[r2SCAN] trigonal AgAuIn2 (space group P-3m1) (remark: doubtful): c-axis resistivity–mean free path product = 10.55 10⁻¹⁶ Ω m²
[r2SCAN] tetragonal Ca2MgY (space group P4mm): unit cell dimension a = 3.814 Å, lattice parameter c = 9.611 Å, ρ_calc = 2.297 g/cm^3, avg. NN distance r_NN = 3.450 Å
[AM05] cubic KBaSb (space group F-43m): m_e* = 0.23 m0
[PET-MAD-S 1.6 (machine-learned potential)] orthorhombic Cu2GeSe3, +1% biaxial strain in the (001) plane: minimum optical phonon frequency ω_min at the Γ point (imaginary modes negative) = 55.18 cm^-1
[PET-MAD-S 1.6 (machine-learned potential)] trigonal Cu2HfP2 (space group P-3m1), at 8 GPa: minimum optical phonon frequency ω_min at the Γ point (imaginary modes negative) = 117.7 cm^-1
[SOGGA] TiW2Ru (space group Immm): E_f = -0.17 eV per atom
[HISS] BaCaGa4O8 (space group Imm2), at 15 GPa: theoretical lowest direct bandgap = 6.220 eV
[SevenNet-l3i5 (machine-learned potential)] trigonal Sb2Al2N3P (space group P3m1) (remark: doubtful: it relaxed to a cell whose proportions differ from the given one's by over 8%): elastic stiffness coefficient c11 = 224.4 GPa, elastic stiffness coefficient c12 = 122.3 GPa, elastic stiffness coefficient c13 = 92.12 GPa, elastic stiffness coefficient c33 = 242.5 GPa, elastic stiffness coefficient c44 = -18.20 GPa
[rev-vdW-DF2] YMgAl (space group P-62m): E_f = -0.20 eV per atom
[HSE06] orthorhombic NiAl (space group Pmmn): D(E) averaged from about 0.4 eV below to about 0.4 eV above E_F = 0.318 states/eV per atom
[vdW-DF3-opt1] cubic RbNa2As (space group Fm-3m): minimum optical phonon frequency ω_min at the Γ point (imaginary modes negative) = 84.17 cm^-1
[LDA] monoclinic As4Se5 (space group P21/m): theoretical bandgap = 0.85 eV
[PBEsol] monoclinic NaAgGa2S2Te2 (space group C2), on the lattice of NaAgAl2S2Te2 (remark: without LO-TO splitting): highest-frequency Γ mode without LO–TO splitting = 340 cm^-1
[HSE06] hexagonal CaTiB4 (space group P6/mmm): elastic stiffness coefficient c33 = 365.0 GPa, elastic stiffness coefficient c44 = 149.3 GPa, ν_VRH = 0.127, isotropic aggregate V_P = 10.87 km s⁻¹, transverse elastic wave velocity in the polycrystal = 7.108 km s⁻¹, θ_D from elastic constants = 1073 K
[r²SCAN+rVV10] tetragonal Sr2Cr3As2O2 (space group I-4m2), at 12 GPa: V/N = 14.9 A^3/atom
[AM05] trigonal Ga4NP2Sb (space group P3m1), +2% uniaxial strain along [1-100]: D(E) averaged from about 0.2 eV below to about 0.2 eV above E_F = 0.111 states/eV per atom
[SCAN+rVV10] hexagonal Ni2Cu3Al3 (space group P-62m) (remark: doubtful: it includes the strain energy of another functional's geometry): E_f = -0.43 eV per atom
[rVV10] monoclinic HgSbP (space group Cm) (remark: doubtful: it relaxed to a cell whose proportions differ from the given one's by over 8%): V/N = 29.3 A^3/atom
[rMS-RPBEl] alpha-Sr2VO4 (space group I4/mmm), +3% biaxial strain in the (001) plane: V/N = 13.9 A^3/atom [expt.: unstrained Sr2VO4 (I4/mmm): volume 13.22 Å³/atom (diffraction)]
[r²SCAN-L] cubic Pd2CuAs (space group Fm-3m): E_f = -0.15 eV per atom
[r²SCAN+rVV10] monoclinic W3Te5Se (space group Cm), on the lattice of W3Te5S (remark: without LO-TO splitting): highest-frequency Γ mode without LO–TO splitting = 262 cm^-1
[SOGGA11] orthorhombic ReVB2 (space group Amm2): D(E) averaged from about 0.2 eV below to about 0.2 eV above E_F = 0.541 states/eV per atom, Fermi-surface average of v_F = 4.420 10⁵ m/s
[HSE12s] hexagonal MoAs2 (space group P-6m2): V/N = 18.4 A^3/atom [expt.: MoAs2 (C2): volume 16.77 Å³/atom (diffraction)]
[PBEsol] tetragonal K2GaF5 (space group P4/mmm): minimum optical phonon frequency ω_min at the Γ point (imaginary modes negative) = 52.92 cm^-1, ε_∞ (isotropic average) = 1.956, orientationally averaged refractive index in the long-wavelength limit = 1.399, double refraction (n_e − n_o) = 0.033